Computed values

Within r²SCAN+SOC, CsRbTeF6 (space group P3, #143) (+0.5% biaxial strain in the (0001) plane) is found to have an E_strain of 0.123 meV per atom and a mean in-plane stress σ_∥ (positive = tensile) of 0.211 GPa.

Na2In3Br5 (space group C2/m) was studied in rev-vdW-DF2 (remark: doubtful), where its conduction-band effective mass equals 0.42 m_0.

NiAs-type AlAs (space group P63/mmc) (+2% uniaxial strain along [0001]) was studied in r2SCAN (remark: without LO-TO splitting), where its ω_max(Γ) equals 385 1/cm. When unstrained AlAs (zinc blende, F-43m) is measured, the highest zone-centre phonon is 363 cm⁻¹ (Raman).

Within LDA, Sr4N2HBr (space group R-3m, #166) (remark: doubtful) is found to have a hole effective mass (harmonic mean over directions) of 3.069 m_0.

ordered In0.5Ga0.5As0.75Sb0.25 (space group P3m1, #156) was studied in r2SCAN (remark: without LO-TO splitting), where its ω_max(Γ) equals 250 1/cm.

Within HSE06, V7Pt (space group Im-3m, #229) is found to have an average DOS within approximately ±0.2 eV of the Fermi level of 0.669 states/eV per atom.

Within HSE06, ordered Cd0.5Hg0.25Zn0.25S0.75Se0.25 (space group Pm, #6) is found to have an average volume per atom of 24.9 Å³/atom.

Within PET-OMat-S (machine-learned potential), Ga3BP3As (space group Amm2, #38) is found to have an average volume per atom of 19.0 Å³/atom.

FrCs3I4 (space group Cmmm, #65) was studied in HSE06, where its calculated direct band gap equals 4.771 eV.

RbBaSrO6I (space group R3, #146) was studied in PBEsol, where its mass density equals 4.859 g/cc, its mean NN distance equals 2.118 Å, its lattice constant a equals 6.050 Å, its lattice parameter c equals 17.25 Å and its mean Rb-site bond distance (CN = 9) equals 3.016 Å.

LuGeS (space group P4/nmm, #129) was studied in HSE06, where its average volume per atom equals 19.9 Å³/atom.

Within r2SCAN, NbNiGe (space group I4/mmm, #139) is found to have an average volume per atom of 14.3 Å³/atom.